Calculated properties

GGA-PBEsol predicts that Pt2CuPb (No. 225) has a density of states N(E) averaged over approximately E_F ± 0.2 eV of 0.543 states/eV per atom and a Fermi velocity averaged over the Fermi surface of 6.901 10⁵ m/s. DFT-LDA gives Tl3VSe4 (I-43m) (-1.5% biaxial strain in the (001) plane) an energy difference ΔE with respect to the unstrained lattice of 2.569 meV/atom and a mean biaxial stress (tension positive) of -1.026 GPa. PET-MAD-S 1.6 (machine-learned potential) gives Ta3WMo4N4 (No. 99) (-0.75% (001) biaxial strain) a volume per atom of 12.1 Å³/atom. TPSS predicts that LuYZrTa (No. 25) (4 GPa) has a density of states N(E) averaged over approximately E_F ± 0.2 eV of 0.965 states/eV per atom and a Fermi velocity averaged over the Fermi surface of 2.551 10⁵ m/s. GGA-PBEsol predicts that Li2VNbSe6 (No. 83) has a density of states N(E) averaged over approximately E_F ± 0.2 eV of 0.411 states/eV per atom. GGA-PBEsol predicts that Zr2GeSiTe8 (Pmmm) has a volume per atom of 31.0 Å³/atom. r2SCAN+D3(BJ) predicts that Mo3ReS8 (No. 44) (+1% (010) biaxial strain) has a volume per atom of 18.1 Å³/atom. LAK gives KLaZrTiO6 (No. 82) (-1.5% (001) biaxial strain) a computed E_g^dir of 3.411 eV. DFT-LDA predicts that Ti5RuAl10 (No. 99) has a density of states N(E) averaged over approximately E_F ± 0.4 eV of 0.542 states/eV per atom. GGA-PBE gives ordered AlP0.5As0.5 (No. 160) (4 GPa) a computed E_g of 1.32 eV. GGA-PBE gives Cs2CuInI6 (No. 225) (4 GPa) (remark: without LO-TO splitting) a highest phonon wavenumber at q = 0 (without LO–TO splitting) of 151 1/cm. B3LYP predicts that La2YLuO6 (P3m1) (-2.25% biaxial strain in the (0001) plane) has a computed E_g of 6.08 eV. PET-OMat-S+D3(BJ) (machine-learned potential) gives LiLaSb2O7 (No. 119) (-4.5% (001) biaxial strain) an energy difference ΔE with respect to the unstrained lattice of 25.45 meV/atom and a mean biaxial stress (tension positive) of -6.097 GPa. GGA-PBE predicts that H3AlO3 (P212121) (-1% biaxial strain in the (001) plane) has a maximum first-shell bond length around hydrogen of 1.004 Å and a lattice strain perpendicular to the (001) planes of 0.186 %. GW (G0W0 from PBE) gives NaLiClBr (R3m) (-2.25% uniaxial strain along [0001], other dimensions held) a computed E_g^dir of 7.142 eV. r2SCAN+SOC gives a free-standing 2D crystal of ordered MoTe1.5S0.5 (ε_biax = +2.4% in plane) (remark: doubtful) an E_vac − E_VBM of 4.82 eV. PET-OMat-S (machine-learned potential) gives fct CoPt a volume per atom of 13.4 Å³/atom. Experiment gives it a volume of 13.34 Å³/atom (diffraction). SevenNet-l3i5 (machine-learned potential) predicts that ordered Bi2S0.5Se0.5Te2 (No. 12) (remark: doubtful: it includes the strain energy of another functional's geometry) has a formation energy of -0.29 eV per atom. GGA-PBE gives ordered In0.875Al0.125P0.25As0.75 (No. 6) (4 GPa) a volume per atom of 26.2 Å³/atom. MACE-MPA-0 (machine-learned potential) predicts that Cs2AuInI6 (No. 123) (remark: without LO-TO splitting) has a highest phonon wavenumber at q = 0 (without LO–TO splitting) of 139 1/cm. r²SCAN predicts that Ta2O5 (No. 59) has a total energy with respect to the Cm structure of -44.01 meV/atom. r²SCAN predicts that CdSnSeTe (No. 156) has a volume per atom of 34.0 Å³/atom. PBEsol+D3(BJ)-ATM gives Al3P2As (P3m1) a lowest zone-centre optic mode frequency (negative when imaginary) of 72.69 1/cm and an average high-frequency dielectric constant of 8.626. SevenNet-0 (machine-learned potential) predicts that TiMoSTe3 (No. 156) (remark: doubtful: it includes the strain energy of another functional's geometry) has a formation energy of -0.68 eV per atom.